SevenNet-l3i5 (machine-learned potential) gives Pb2Sn2S3Se (Cm) a ΔE_f of -0.48 eV per atom.
SevenNet-0 (machine-learned potential) predicts that MnCr2S4 (P-1, triclinic) (remark: doubtful) has an average volume per atom of 17.8 Å3/atom. Experimentally, MnCr2S4 (Fd-3m) has a volume of 18.45 Å³/atom (diffraction).
HSE06 gives Mg4AsPN6 (Cm, monoclinic) (remark: doubtful: it includes the strain energy of another functional's geometry) an enthalpy of mixing ΔH_mix from the Cmc21 end members Mg2PN3 and Mg2AsN3 of 6.698 meV atom⁻¹.
HISS predicts that MgCu2Ga (P4/mmm, tetragonal) has a theoretical energy gap of 0.00 eV.
AM05 gives Pd2Cu3In (P-62m, hexagonal) an average volume per atom of 14.1 Å3/atom.
HISS gives WAl5 (R32, rhombohedral) (+1.2% uniaxial strain along [1-100]) a density of states within about 0.2 eV of the Fermi energy of 0.242 states/eV per atom, an E_strained − E_unstrained of 1.391 meV atom⁻¹ and an axial stress under uniaxial loading (tensile positive) of 2.296 GPa.
N12 predicts that RbScO2 (I-42d, tetragonal) has a hole conductivity effective mass (directional harmonic mean) of 2.070 m₀.
N12 gives Ti3Mo3RhCu (R3) a density of states within about 0.2 eV of the Fermi energy of 0.841 states/eV per atom.
PBEsol gives Al4HfTiO10 (Amm2, orthorhombic) a ΔE_f of -3.13 eV per atom.
PBEsol predicts that Sc3Ir2Sn3 (P-62m, hexagonal) has a density of states within about 0.2 eV of the Fermi energy of 0.352 states/eV per atom, a Hill-averaged shear modulus G_H of 63.61 GPa, a VRH Young's modulus of 161.3 GPa, an elastic constant C11 of 205.2 GPa, an elastic constant C12 of 91.55 GPa and an elastic constant C13 of 69.48 GPa.
HSE03 predicts that WVSe2Te2 (P3m1, trigonal) has a theoretical energy gap of 0.00 eV.
PET-OMAD-S (machine-learned potential) gives BaSrSc4S4Se4 (C222, orthorhombic) a ΔE_f of -1.76 eV per atom.